Task: estimate the DFT (r2SCAN) result for V5TlS10 (Cm, no. 8).
Answer: mean atomic volume 23.0 Å^3/atom

Task: estimate the DFT (r2SCAN) result for YV31C31H (C2/m).
Answer: volumetric mass density 5.82 g/cm^3, cohesive energy (E_coh) 6.56 eV/atom and density of states at the Fermi level 0.51 per eV per atom

Task: estimate the DFT (r2SCAN) result for alpha-ThSi2-type lanthanum disilicide.
Answer: volumetric mass density 4.94 g/cm^3, decomposition energy (negative if stable) -13 meV/atom, cohesive energy (E_coh) 5.13 eV/atom and density of states at the Fermi level 0.44 per eV per atom
As measured, it has a density of 5 g/cm³ (tetragonal, ThSi2 type).

Task: estimate the DFT (r2SCAN) result for InReFe2 (Cmcm, no. 63).
Answer: Wulff shape elongation 1, flatness of the Wulff construction 5.87, fractional area of the dominant set of symmetry-equivalent faces on the Wulff polyhedron 76 %, ⟨γ⟩_Wulff 0.68 J/m^2, E_form (5 nm NP) 0.191 eV/atom and sphericity of the Wulff shape 0.57

Task: estimate the RPBE result for Cu2Pd6AsS (P2, no. 3).
Answer: adsorption energy of atomic hydrogen at the GGA-RPBE level -0.28 eV

Task: estimate the r²SCAN+rVV10 result for Ga3Ba8 (C2/m, no. 12).
Answer: mean atomic volume 41.9 Å^3/atom

Task: estimate the r²SCAN+rVV10 result for BiK3O (C2/m, no. 12).
Answer: mean atomic volume 34.7 Å^3/atom

Q: What does DFT (r2SCAN) give for zirconium nitride (ZrN) (P6_3/mmc, no. 194)?
A: The mean atomic volume is 12.1 Å^3/atom.
Experimentally, ZrN (Fm-3m) has a volume of 11.99 Å³/atom (diffraction).

Q: What does DFT (r2SCAN) give for the (101) surface of CaNiAs (Pnma)?
A: The r2SCAN-calculated energy of nondissociative adsorption of NH3 is -0.77 eV.

Q: What does DFT (r2SCAN) give for ordered Ge0.75Si0.25 (P-4m2, no. 115)?
A: The volumetric mass density is 4.63 g/cm^3, the decomposition energy (negative if stable) is 8 meV/atom and the cohesive energy (E_coh) is 4.07 eV/atom.

Q: What does the study of a defect (r²SCAN, against HSE06's band edges) give for a copper-for-zinc substitution in ZnHoPO (R-3m, no. 166)?
A: The ΔE_f of the defect at midgap under optimal growth conditions for its formation is -0.37 eV.

Q: What does DFT (r2SCAN) give for In4Y5 (Pnma, no. 62)?
A: The calculated E_g is 0.00 eV.